First-principles data

Ta5W4Ru, (110) film, about 9 Å thick, with Ni for the outermost Ru by HSEsol → computed band gap 0.00 eV
(010) monoclinic Ga4InP4As surface in Cm, film thickness 7.9 Å by HSE06 → computed band gap 1.88 eV
tetragonal PdNi3Mn4 in I4/mmm by PBEsol+DMFT → computed band gap 0.00 eV
trigonal In2Ca2LiNaF12 in P3 by PBEsol+D3(BJ) → computed band gap 4.43 eV
powellite (MoCaO4) by mBEEF → computed band gap 3.90 eV [experimental value: band gap 3.87 eV (powder, optical band gap)]
BaMo3Se3 in P63/m, (10-10) surface, 7.7 Å film by HISS → computed band gap 0.00 eV
HfZrMo4O16 in C2/m by SG4 → computed band gap 2.99 eV
monoclinic MoTaS3Se in Cm, freestanding sheet, 3L by r2SCAN+D3(BJ) → computed band gap 0.00 eV
monoclinic ordered MgTe0.5S0.5 in Cm by GW (G0W0@r2SCAN) → computed band gap 3.51 eV
(10-10) hexagonal CdO surface in P63/m, film thickness 4.9 Å by HSE06 → computed band gap 0.56 eV [experimental value: bulk CdO (phase not stated): band gap 0.84 eV (indirect)]
rhombohedral Sn4Ni2Pd in R-3m by HSE06 → computed band gap 0.00 eV
(001) orthorhombic Zn2AuLa surface in Cmcm, film thickness 6.8 Å by HSE06 → computed band gap 0.00 eV